Simulation summary

In experiments on HfO2 (phase not stated), the electron affinity is 2.5 eV. Within PBEsol, the (001) surface of HfO2 (Pbca) (10.1 Å film) is found to have an electron affinity of 3.98 eV.

Within LDA, a (110)-oriented film of HfSnS$_4$ (around 8 Å thick, {100} surface in the parent cubic setting, substitutional Te on the outermost S sites) is found to have an electron affinity of 5.55 eV.

The (11$\bar{2}$0) face of BaSrNF (#160) (7.7 Å slab) was studied in PBE, where its electron affinity equals 1.33 eV.

The (100) surface of CdHgTe2 (Pmn21) (9.2 Å film) was studied in TPSS, where its electron affinity equals 3.86 eV.

Within PBEsol, the (11-20) surface of Si3CGe2 (P3m1) (3.6 Å film) is found to have an electron affinity of 4.41 eV.

Experiment gives the (10-10) surface of GaN (P63mc) an electron affinity of 4.06 eV ((10-10) face, scanning tunnelling spectroscopy in vacuum). Within PBE0@PBE, the (10-10) surface of wurtzite GaN (P63mc) (5.5 Å film) is found to have an electron affinity of 3.15 eV.

Within PBE+D3(BJ), a 2D sheet of As$_2$Sb$_2$SeTe$_5$ (#6) (1-layer) (remark: doubtful) is found to have an electron affinity of 4.03 eV.

Within PBEsol, the (10-10) surface of LiBaBi (P-62m) (21.8 Å film) is found to have an electron affinity of 2.22 eV.

The (11$\bar{2}$0) face of Al$_2$PAs (#160) (5.9 Å slab) was studied in PBEsol, where its electron affinity equals 5.21 eV.

Measurements on SiO2 (amorphous) find an electron affinity of 0.9 eV (298 K). Within PBE, the (010) face of SiO$_2$ (#33) (17.8 Å slab) is found to have an electron affinity of 4.26 eV.

Within PBEsol, the (11-20) surface of Mg2ZnS3 (P-3m1) (5.4 Å film) is found to have an electron affinity of 4.39 eV.

Experimentally, Al2O3 (phase not stated) has an electron affinity of 1.35 eV. Within PBEsol, the (11$\bar{2}$0) face of Al$_2$O$_3$ (#160) (9.1 Å slab) is found to have an electron affinity of 3.40 eV.

Within LAK, the (11$\bar{2}$0) face of PbSnSeTe (#160) (6.7 Å slab) is found to have an electron affinity of 3.93 eV.

Measurements on BN (cubic, F-43m) find an electron affinity of -0.3 eV. Within r2SCAN+rVV10, a sheet of r-BN (R3m) (1 layer) is found to have an electron affinity of 0.87 eV.

Within PBE, the (001) surface of Ba2SnO4 (I4/mmm) (20.2 Å film) is found to have an electron affinity of 1.39 eV.

A 2D sheet of CoCl$_2$ (#164) (3 monolayers) was studied in HSEsol, where its electron affinity equals 4.21 eV.